Calculations on LaCuOTe (space group P4/nmm) (+2.25% shear strain between [110] and [001]) with DFT-PBE yield a mean distance to the closest neighbouring atom of 2.532 Å, a d_min(Cu–first shell) of 2.659 Å and a longest Cu–neighbour distance in the first coordination sphere of 3.180 Å.

With DFT-PBE, we obtain for orthorhombic Ge1 O6 Si2 (space group C222) ((001) in-plane biaxial strain of +0.5%) a calculated minimum direct band gap of 4.670 eV.

Calculations on ScGaN2 (space group R-3m) with DFT-PBEsol (remark: without LO-TO splitting) yield a highest-frequency Γ mode without LO–TO splitting of 640 cm^-1.

Calculations on α-Sn (space group Fd-3m) with rVV10 yield a Vickers hardness H_V from an empirical formula of 2.782 GPa, a v_L (polycrystal) of 3.375 km s⁻¹, a polycrystalline transverse sound velocity of 1.873 km s⁻¹ and a Θ_D (elastic) of 185.5 K. In experiments on it, the Debye temperature is 210 K (gray, calorimetric, low-temperature limit). In experiments on Sn (I41/amd), the transverse speed of sound is 1.67 km/s (polycrystal, 295 K). In experiments on Sn (body-centred tetragonal, I41/amd), the Knoop hardness is 7 kgf/mm². In experiments on Sn (phase not stated), the longitudinal speed of sound is 3.32 km/s (bulk (plate) velocity).

With DFT (LDA), we obtain for YSc2In2N5 (space group R3m) a lattice parameter a of 3.257 Å, a c-axis lattice parameter of 39.39 Å, a ρ of 6.587 g/cm^3, a mean distance to the closest neighbouring atom of 2.276 Å, a d_min(In–first shell) of 2.295 Å and a longest In–neighbour distance in the first coordination sphere of 2.317 Å.

Calculations on orthorhombic ZrGeO₄ (zirconium germanate) (space group Cmmm) with DFT-PBEsol yield a Θ_D (elastic) of 646.5 K.

Calculations on a freestanding sheet of S4 Sn1 Zr1 with revPBE yield an IP of 6.48 eV.

Calculations on LuCu6Al6 (space group Immm) (-0.8% biaxial strain in the (001) plane) with DFT-PBE yield a lattice parameter a of 5.036 Å, a b of 8.506 Å, a c-axis lattice parameter of 8.750 Å, a ρ of 6.363 g/cm^3, a mean distance to the closest neighbouring atom of 2.582 Å and a d_min(Cu–first shell) of 2.515 Å.

With LAK, we obtain for cubic C1 Co3 Zn1 (space group Pm-3m) a magnetization M of 0.95 μ_B/atom.

Calculations on GeSi11 (space group Pmm2) with DFT (LDA) yield a harmonic average of the effective mass of holes over crystal directions of 0.206 m0.

With DFT-r2SCAN, we obtain for rhombohedral Hf1 Mn1 O3 (space group R3c) (remark: not the ground state; doubtful) an average electron effective mass of 2.43 m0.

With DFT-PBE, we obtain for a sheet of Sb4SeTe5 (+2% biaxial strain in its plane) (remark: without LO-TO splitting) a highest-frequency Γ mode without LO–TO splitting of 167 cm^-1.